Compound & Space group & Case & experiment & Method & Mean atomic volume [A^3/atom] \\
\hline
double perovskite LiLa₂OsO₆ & - & - & - & r²SCAN & 12 \\
ScTi₃N₄ & R-3m & - & - & r²SCAN & 10 \\
O3-NaScO₂ & R-3m & - & volume 11.77 Å³/atom (diffraction) & r²SCAN+rVV10 & 12 \\
alacránite (As8S9) & P2/c & - & volume 24.85 Å³/atom (diffraction) & HSE06+D3 & 23 \\
CuZn₂GaS₄ & I-42m & - & volume 19.03 Å³/atom (299 K, diffraction) & r²SCAN & 19 \\
RbTe₄ & Pbcm & - & - & r²SCAN+rVV10 & 40 \\
ScAl₂CON & R3m & - & - & r²SCAN & 11 \\
K₇O₂Cl₃ & I4/mmm & - & - & r²SCAN+rVV10 & 28 \\
Pt2Sc2O7 & Fd-3m & - & - & r²SCAN & 11 \\
CaZnO₂ & Pnma & - & - & r²SCANh & 12 \\
Nb₂Co₃Ga & P6₃/mmc & - & - & r²SCAN & 14 \\
Ca5Al2Sb6 & Pbam & - & - & r²SCAN+rVV10 & 29 \\
delta′-SrSiO3 & P21/c & - & SrSiO3 (C2/c): volume 14.92 Å³/atom (293 K, diffraction) & r²SCAN & 14 \\
beta-HfMo₂O₈ & C2/c & - & - & r²SCAN & 13 \\
Al₂CTe & I-42d & - & - & r²SCAN & 19 \\
ZnNi₃B₄O₁₀ & P1 & - & - & r²SCAN+U & 9 \\
SmCrTeO₆ & P-31c & - & - & PBE0 & 13 \\
RhSnTe & P21/c & - & - & r²SCAN & 23 \\
Fe₁₁Si₅ & Pm-3m & - & - & r²SCAN & 11 \\
LiCdFeF₆ & P-31c & - & - & r²SCANh & 12 \\
C₂₂F₁₄ & C2/m & - & volume 12.50 Å³/atom (diffraction) & HSE06+D3 & 13 \\
Li₂MgSnSe₄ & I-4 & - & - & r²SCAN & 26 \\
Mo₂TeS₃ & P3m1 & - & - & r²SCAN+rVV10 & 20 \\
o-P₂O₅ & - & - & volume 12.45 Å³/atom (diffraction) & r²SCAN & 13 \\
Na₃FeO₃ & Cc & - & volume 14.05 Å³/atom (diffraction) & r²SCAN+U & 14 \\
MnCoSi2 & P21 & - & - & GGA-PBEsol & 11 \\
Th₄Ge₃Se & I4/mmm & - & - & r²SCAN & 28 \\
La₃SiSb & Cmmm & - & - & r²SCAN+rVV10 & 31 \\
K₂Bi₂O₅ & Ima2 & - & - & r²SCAN+rVV10 & 17 \\
SrN₂ & I4/mmm & - & - & r²SCAN & 15 \\
CaZr₂O₅ & C2/c & nonmagnetic calculation & - & r²SCAN & 13 \\
Ti3W2MoB4 & Amm2 & - & - & r²SCAN & 11 \\